Within r²SCAN, trigonal CrTa2Ba3O9 in P-3m1, trigonal ([0001] axis strained uniaxially by +2%) is found to have a magnetization M of 0.13 μB/atom. Within PBEsol+U, EuPd2Si2 in P4/nmm is found to have a magnetization M of 1.41 μB/atom. monoclinic CrAsS2 in C2/m, monoclinic (with the lattice vectors of CrSbS2) was studied in HSE12s, where its magnetization M equals 0.00 μB/atom. Within OFR2, VSn2PtS8 in P2/m (-3.6% uniaxial strain along [100]) is found to have a magnetization M of 0.08 μB/atom. Within r²SCAN, tetragonal Ga2Co5Fe in I4/mmm, tetragonal ([100] axis strained uniaxially by +1%) is found to have a magnetization M of 1.34 μB/atom. Within sX-LDA, cubic Tl2MoNaF6 in Fm-3m, cubic is found to have a magnetization M of 0.30 μB/atom. Within PBEsol+SOC, hexagonal ErP (erbium phosphide) in P6_3/mmc, hexagonal is found to have a magnetization M of 1.31 μB/atom. Mg2MnN3 in P-1 (-3% uniaxial strain along [001]) was studied in r²SCAN, where its magnetization M equals 0.00 μB/atom. orthorhombic Co5Mo in Cmmm, orthorhombic (biaxial ε∥ = +1.5%, (100) plane) was studied in r²SCAN, where its magnetization M equals 1.12 μB/atom. Within r2SCAN+SOC, TiFeSb in P63mc (remark: doubtful) is found to have a magnetization M of 0.40 μB/atom. Within HSE06, CaCoAgSi2 in I-4m2 (on the lattice of CaCoCuSi2) is found to have a magnetization M of 0.36 μB/atom. cubic Cd3Pu in Pm-3m, cubic was studied in PBEsol+SOC (remark: not the ground state), where its magnetization M equals 0.00 μB/atom. Within SCAN, AlFe2B2 MAB phase ([100] axis strained uniaxially by +2.4%) is found to have a magnetization M of 0.59 μB/atom. When unstrained AlFe2B2 (orthorhombic AlFe2B2 type, Cmmm) is measured, the saturation moment per atom is 0.5 μB (powder, SQUID magnetometry). Within PBEsol+SOC, MnSi in P213 (on the lattice of WSi) is found to have a magnetization M of 1.02 μB/atom. When unstrained MnSi (phase not stated) is measured, the saturation moment per atom is 0.2 μB (helimagnet, moments aligned by field). tetragonal Fe5USi3 in P4/mmm, tetragonal was studied in rev-vdW-DF2 (remark: doubtful), where its magnetization M equals 0.29 μB/atom. monoclinic PtNi4Co3 in P2/m, monoclinic was studied in PBEsol, where its magnetization M equals 1.01 μB/atom.